First-principles data

[HSE06 hybrid DFT] stishovite (SiO2): computed lowest direct bandgap = 7.645 eV; vs expt.: optical gap = 8.75 eV (single crystal, 290 K, optical absorption threshold)
[HSE06 hybrid DFT] Ga5P2AsBi2 [C2, No. 5]: computed lowest direct bandgap = 0.576 eV, directional harmonic mean hole mass ⟨1/mh*⟩⁻¹ = 0.081 m₀
[DFT-LDA] ZrAu2In [Pmmm, No. 47] (remark: doubtful): average electron speed at the Fermi level = 6.014 10⁵ m/s
[HSE06 hybrid DFT] FeIr3 [P4/mmm, No. 123], +3.6% biaxial strain in the (110) plane: computed VBM–CBM gap = 0.00 eV
[N12] LaNi3Cu2 [P6/mmm, No. 191]: density of states N(E) averaged over approximately EF ± 0.4 eV = 0.609 states/eV per atom
[SCAN+rVV10] CsRbAsBr5 [Imm2, No. 44] (remark: doubtful): effective mass of electrons = 0.68 m₀
[r2SCAN meta-GGA] Ga2AlBP4 [R3m, No. 160], on the lattice of Ga2AlBAs4: lowest q = 0 optical phonon frequency ν_opt (minus sign if imaginary) = 73.34 cm-1
[vdW-DF3-opt1] Al4NP2As [P-4m2, No. 115], on the lattice of Ga4NP2As: computed VBM–CBM gap = 0.88 eV